Calculated properties

GeSi2C2Sn (space group Imm2) by optB88-vdW (remark: doubtful: it includes the strain energy of another functional's geometry) -> ΔEf 0.37 eV atom⁻¹
SiGe2N4 (space group P21/m), +4.5% shear strain between [001] and [010] by GGA-PBEsol -> mh* (harmonic average over directions) 1.251 m0, ΔE vs. the undeformed cell 5.339 meV atom⁻¹, τ 3.201 GPa
CaMn2Al9 (space group P6/mmm) by GGA-PBE -> ΔEf -0.21 eV atom⁻¹
indium monoarsenide, (110) plane strained biaxially by +3%, remaining dimensions unchanged by GGA-PBE -> calculated E_gap 0.00 eV [expt.: unstrained InAs (sphalerite, F-43m): band gap 0.36 eV (at Γ)]
MoWRu4Co2 (space group P-6m2), (0001) plane strained biaxially by +2%, remaining dimensions unchanged by GGA-PBE -> electronic density of states near the Fermi level (within about 0.2 eV) 1.184 states/eV per atom, spin polarisation near the Fermi level -3.38 %, largest on-site spin moment 1.461 Bohr magnetons, ΔE vs. the undeformed cell 18.85 meV atom⁻¹, mean biaxial stress (tension positive) 10.66 GPa
ZrMoS4 (space group P2/m) by r²SCAN -> electronic density of states near the Fermi level (within about 0.2 eV) 0.612 states/eV per atom
InGaPSb (space group Pm) by GGA-PBE -> lattice constant a 7.088 angstrom, lattice parameter b 4.270 angstrom, lattice constant c 7.442 angstrom, theoretical density 4.973 g cm⁻³, average nearest-neighbor distance 2.535 angstrom, interaxial angle β in the conventional cell 90.06 deg
Mn2Ag4GaPb (space group R-3m) by PET-OMat-S (machine-learned potential) -> softest optical mode frequency at q = 0 (negative if unstable) 34.25 cm^-1
BaSnHfTiO6 (space group F-43m) by GGA-PBE -> calculated min. direct gap 2.529 eV
ordered In0.75Ga0.25P (space group Cm), (001) plane strained biaxially by +1.5%, remaining dimensions unchanged by r²SCAN -> electron effective mass 0.07 m0
ordered Hg0.5Zn0.5Te (space group P-4m2) by revPBE+D3(BJ) -> V/N 31.1 Å³ per atom
SbTaS4 (space group P-6m2) by rVV10 -> c33 47.06 GPa, c44 4.43 GPa
ZnSnBi2 (space group R3m) by r2SCAN+rVV10 -> electronic density of states near the Fermi level (within about 0.2 eV) 0.131 states/eV per atom
Fe2PtNi (space group Pmmm) by vdW-DF-cx -> electronic density of states near the Fermi level (within about 0.2 eV) 0.628 states/eV per atom, average Fermi velocity 4.048 10⁵ m/s, spin polarisation near the Fermi level -45.72 %, largest on-site spin moment 2.745 Bohr magnetons
Ti2AgIn (space group P4mm), +2% uniaxial deformation along [100] by DFT-LDA -> V/N 17.0 Å³ per atom
Pr2CdTiO6 (space group Fm-3m) by GGA-PBE -> net magnetic moment μ 0.41 μ_B/atom
Sr2TiRuS6 (space group I4/m) by MACE-MPA-0 (machine-learned potential) -> V/N 20.8 Å³ per atom
Al4SnO8 (space group C2/m), ε_biax = +1.5% in the (001) plane by HSE06+D3(BJ)-ATM -> calculated min. direct gap 5.337 eV
Ge2SnTiO6 (space group R3m) by GGA-PBE -> mh* (harmonic average over directions) 2.236 m0, Hill-averaged shear modulus GH 36.17 GPa, VRH Young's modulus 97.85 GPa, c11 213.0 GPa, c12 120.2 GPa
Ga4SnSiO10 (space group Amm2) by r²SCAN -> mh* (harmonic average over directions) 2.510 m0
titanium(IV) oxide (space group P6_222) by DFT-LDA -> V/N 19.1 Å³ per atom [expt.: TiO2 (P42/mnm): volume 10.39 Å³/atom (diffraction)]
SnTiSi2O8 (space group Cmmm) by GGA-PBE -> calculated min. direct gap 1.835 eV
InCuBr3 (space group P2_1/c), at the lattice parameters of InCrBr3 by GGA-PBEsol -> average nearest-neighbor distance 2.586 angstrom, mean distance between the copper site and the 6 closest atoms 2.675 angstrom
W3MoS2Se6 (space group Pm) by HSE -> calculated E_gap 1.30 eV
ordered GaTe0.5Se0.5 (space group P6_3mc) by PET-OMAD-S+D3(BJ) (machine-learned potential) -> V/N 25.4 Å³ per atom
MnFeNi2 (space group P4/mmm), ε_biax = -2% in the (001) plane by GGA-PBEsol -> electronic density of states near the Fermi level (within about 0.4 eV) 1.002 states/eV per atom, largest on-site spin moment 2.620 Bohr magnetons, ΔE vs. the undeformed cell 8.698 meV atom⁻¹, mean biaxial stress (tension positive) -6.103 GPa
Sr2SnTiO6 (space group Amm2) by r²SCAN -> calculated min. direct gap 3.708 eV
iron palladium (space group R-3m), collinear AFM, moments changing sign from one (10-11) plane to the next by GGA-PBEsol -> theoretical density 10.25 g cm⁻³, average nearest-neighbor distance 2.618 angstrom
Mg2SnSiO6 (space group Cm) by r²SCAN -> ΔEf -2.56 eV atom⁻¹
B3N2Sb (space group P-6m2) by rev-vdW-DF2 -> V/N 12.5 Å³ per atom
half-Heusler ZrCoBi, +1.5% uniaxial deformation along [110] by GGA-PBEsol -> calculated E_gap 0.98 eV
FeB-type titanium monosilicide by GGA-PBE -> V/N 14.9 Å³ per atom